DFT results

r2SCAN+rVV10 predicts that RbCl3 (Pnma) has a cell volume per atom of 29.0 Å^3/atom. HSE06 hybrid DFT gives Zn2BeTe3 (Cc) a cell volume per atom of 26.6 Å^3/atom. r2SCAN meta-GGA gives ordered PdCd0.5Zn0.5 (I4/mmm) a cell volume per atom of 15.5 Å^3/atom. DFT-LDA predicts that CdSnP2 (Pmc2_1) has a cell volume per atom of 24.3 Å^3/atom. r2SCAN meta-GGA predicts that Th4C3N (Pm-3m) has a cell volume per atom of 18.9 Å^3/atom. r2SCAN+rVV10 predicts that TlLuSe2 (R-3m) has a cell volume per atom of 27.4 Å^3/atom. r2SCAN+rVV10 predicts that Na3VSeS3 (P2_1) has a cell volume per atom of 22.1 Å^3/atom. r2SCAN+rVV10 predicts that Cs2SeCl6 (Fm-3m) has a cell volume per atom of 29.6 Å^3/atom. As measured, Cs2SeCl6 (Fm-3m) has a volume of 30.00 Å³/atom (diffraction). r2SCAN meta-GGA gives Ni2PdAl2 (I4/mmm) a cell volume per atom of 12.4 Å^3/atom. DFT (PBEsol) predicts that Ta2MoH2 (C2/m) has a cell volume per atom of 11.1 Å^3/atom. r2SCAN meta-GGA gives Sr2PtH4 (I4/mmm) a cell volume per atom of 14.6 Å^3/atom. r2SCAN meta-GGA predicts that Pb2SnF6 (Aem2) has a cell volume per atom of 17.1 Å^3/atom.